Ru3Pd [Pm-3m, no. 221] by PET-OMAD-S (machine-learned potential) => Hill shear modulus 168.4 GPa, E_VRH 423.4 GPa, highest zone-center phonon frequency of the computed cell 215.7 cm-1, enthalpy of mixing ΔH_mix with respect to pure Fm-3m palladium and Fm-3m ruthenium 179.0 meV/atom, νH 0.257, longitudinal wave velocity of the polycrystalline aggregate 6.416 km s⁻¹
Pd [Fm-3m] by DFT-PBEsol => Hill shear modulus 51.66 GPa, E_VRH 143.0 GPa, elastic stiffness constant C11 243.7 GPa, elastic stiffness constant C12 186.7 GPa, elastic stiffness constant C44 76.86 GPa, νH 0.384 [experimental value: shear modulus 43 GPa (polycrystal, coarse-grained, fully dense), Young's modulus 117 GPa (fcc), C11 227.1 GPa (fcc, 298 K), C12 176.1 GPa (fcc), C44 71.1 GPa (single crystal), Poisson's ratio 0.39 (fcc)]
MoWSi4 [Cmmm, no. 65] by PET-OMat-S (machine-learned potential) => Hill shear modulus 158.9 GPa, E_VRH 380.2 GPa, νH 0.197, longitudinal wave velocity of the polycrystalline aggregate 7.267 km s⁻¹, polycrystalline shear wave velocity 4.466 km s⁻¹, Debye characteristic temperature from elastic data 614.4 K
ε-titanium hydride, at 9 GPa by PET-OMAD-S (machine-learned potential) => Hill shear modulus 29.44 GPa, E_VRH 83.57 GPa, elastic stiffness constant C11 265.5 GPa, elastic stiffness constant C12 121.8 GPa, elastic stiffness constant C13 156.8 GPa, elastic stiffness constant C33 177.6 GPa
NiAgRh2 [I4/mmm] by PET-OMat-S (machine-learned potential) => Hill shear modulus 60.85 GPa, E_VRH 163.4 GPa, elastic stiffness constant C11 225.3 GPa, elastic stiffness constant C12 164.7 GPa, elastic stiffness constant C13 139.9 GPa, elastic stiffness constant C33 219.5 GPa
TiTaCN [P4/mmm] by PET-OMAD-S (machine-learned potential) => Hill shear modulus 162.3 GPa, E_VRH 410.2 GPa, elastic stiffness constant C11 494.4 GPa, elastic stiffness constant C12 236.5 GPa, elastic stiffness constant C13 126.3 GPa, elastic stiffness constant C33 636.4 GPa
rock-salt strontium telluride [Fm-3m, no. 225] by PET-OMAD-S (machine-learned potential) => Hill shear modulus 20.38 GPa, E_VRH 50.55 GPa, elastic stiffness constant C11 80.72 GPa, elastic stiffness constant C12 8.35 GPa, elastic stiffness constant C44 13.60 GPa, νH 0.240
α-lithium oxide by DFT-PBEsol => Hill shear modulus 71.43 GPa, E_VRH 167.2 GPa, elastic stiffness constant C11 209.4 GPa, elastic stiffness constant C12 22.14 GPa, elastic stiffness constant C44 59.54 GPa, νH 0.170 [experimental value: Young's modulus 140 GPa (ceramic), C11 202 GPa (300 K, inelastic neutron scattering), C12 21.5 GPa (300 K, inelastic neutron scattering), C44 59 GPa (300 K, inelastic neutron scattering)]
KLiTe [P4/nmm, no. 129] by PET-OMAD-S (machine-learned potential) => Hill shear modulus 12.13 GPa, E_VRH 30.15 GPa, elastic stiffness constant C11 38.79 GPa, elastic stiffness constant C12 7.95 GPa, elastic stiffness constant C13 13.34 GPa, elastic stiffness constant C33 29.29 GPa
Cs2GeF6 (cesium hexafluorogermanate) [Fm-3m, no. 225] by DFT-PBEsol => Hill shear modulus 6.75 GPa, E_VRH 17.99 GPa, elastic stiffness constant C11 26.61 GPa, elastic stiffness constant C12 13.58 GPa, elastic stiffness constant C44 6.90 GPa
HfZrCAs [P3m1, no. 156] by SevenNet-l3i5 (machine-learned potential) (remark: doubtful: it relaxed to a cell whose proportions differ from the given one's by over 8%) => Hill shear modulus 55.91 GPa, E_VRH 151.2 GPa, elastic stiffness constant C11 249.9 GPa, elastic stiffness constant C12 125.5 GPa, elastic stiffness constant C13 136.6 GPa, elastic stiffness constant C33 236.8 GPa
GaAlP2 [P3m1, no. 156], -1% uniaxial strain along [0001] by DFT-PBEsol => Hill shear modulus 47.60 GPa, E_VRH 121.0 GPa, elastic stiffness constant C11 157.0 GPa, elastic stiffness constant C12 59.22 GPa, elastic stiffness constant C13 43.98 GPa
CaF2 (calcium fluoride) [Fm-3m, no. 225] by DFT-PBEsol => Hill shear modulus 42.07 GPa, E_VRH 108.8 GPa, elastic stiffness constant C11 166.0 GPa, elastic stiffness constant C12 48.18 GPa, elastic stiffness constant C44 33.50 GPa [experimental value: shear modulus 42.5 GPa (fluorite), Young's modulus 103 GPa, C11 164.94 GPa (single crystal, 295.5 K), C12 43.98 GPa (single crystal, 298 K), C44 34.7 GPa (fluorite, single crystal, 293 K, ultrasonic)]
ScRh3 [Pm-3m] by PET-OMAD-S (machine-learned potential) => Hill shear modulus 82.40 GPa, E_VRH 215.9 GPa, elastic stiffness constant C11 253.0 GPa, elastic stiffness constant C12 157.8 GPa, elastic stiffness constant C44 119.0 GPa, νH 0.310
chalcopyrite GaAlAs2 by PET-OMAD-S (machine-learned potential) => Hill shear modulus 36.82 GPa, E_VRH 92.98 GPa, elastic stiffness constant C11 97.92 GPa, elastic stiffness constant C12 48.75 GPa, elastic stiffness constant C13 49.08 GPa, elastic stiffness constant C33 97.95 GPa
InB3N4 [P-43m, no. 215] by DFT-PBEsol => Hill shear modulus 150.3 GPa, E_VRH 382.0 GPa, elastic stiffness constant C11 457.2 GPa, elastic stiffness constant C12 187.6 GPa, elastic stiffness constant C44 161.7 GPa